Cs2V4O9 (space group I-42d)
functional: r2SCAN
bulk elastic modulus: 43 GPa

Ba<sub>2</sub>V<sub>5</sub>O<sub>9</sub> (space group P4/mmm)
functional: r2SCAN
bulk elastic modulus: 177 GPa

YFe2SiC (space group Cmcm)
functional: r²SCAN+rVV10
bulk elastic modulus: 146 GPa

hexagonal HoInO<sub>3</sub>
functional: r2SCAN
bulk elastic modulus: 164 GPa

inverse spinel Zn<sub>2</sub>SnO<sub>4</sub> (space group Imma)
functional: r2SCAN
bulk elastic modulus: 163 GPa
observed: Zn2SnO4 (inverse cubic spinel, Fd-3m): bulk modulus = 150 GPa (300 K, high-pressure synchrotron powder XRD)

Sc<sub>4</sub>Sn<sub>3</sub> (space group I-43d)
functional: r²SCAN+rVV10
bulk elastic modulus: 76 GPa

MgFe2PdO6 (space group R3)
functional: r²SCAN+U
bulk elastic modulus: 200 GPa

Sm<sub>2</sub>Te<sub>3</sub> (space group Pnma)
functional: r²SCAN+rVV10
bulk elastic modulus: 57 GPa

AuRuTe<sub>4</sub> (space group P2/m)
functional: r2SCAN
bulk elastic modulus: 38 GPa

Pd<sub>4</sub>Cu<sub>3</sub>Si (space group I4/mmm)
functional: r2SCAN
bulk elastic modulus: 182 GPa

LaMn16Rh15Si16 (space group Cm)
functional: r2SCAN
bulk elastic modulus: 140 GPa

OsSbS (space group P2<sub>1</sub>/c)
functional: r²SCAN+rVV10
bulk elastic modulus: 165 GPa

Ti4TlAlC2 (space group P-6m2)
functional: r2SCAN
bulk elastic modulus: 141 GPa

GaIrO<sub>4</sub> (space group Cmmm)
functional: r2SCAN
bulk elastic modulus: 236 GPa

ZrNiIr (space group Imma)
functional: r2SCAN
bulk elastic modulus: 224 GPa

CuMnVO<sub>4</sub> (space group Cmcm)
functional: r²SCAN+U
bulk elastic modulus: 122 GPa

Y<sub>3</sub>GaN (space group Pm-3m)
functional: r²SCAN+rVV10
bulk elastic modulus: 97 GPa

V<sub>6</sub>MnGe (space group Pmna)
functional: r2SCAN
bulk elastic modulus: 175 GPa

RuSb<sub>7</sub>As<sub>24</sub>Te<sub>48</sub> (space group Cm)
functional: r²SCAN+rVV10
bulk elastic modulus: 23 GPa

Y<sub>5</sub>GaSe<sub>5</sub> (space group C2/m)
functional: r2SCAN
bulk elastic modulus: 60 GPa

Ag<sub>2</sub>ZnGeTeS<sub>3</sub> (space group P1)
functional: r²SCAN+rVV10
bulk elastic modulus: 52 GPa

NiRhAs (space group P4/nmm)
functional: r2SCAN
bulk elastic modulus: 208 GPa

LaCuSe<sub>2</sub> (space group P2<sub>1</sub>/c)
functional: r2SCAN
bulk elastic modulus: 63 GPa

AcMg<sub>3</sub>Zn<sub>2</sub> (space group P6/mmm)
functional: r2SCAN
bulk elastic modulus: 47 GPa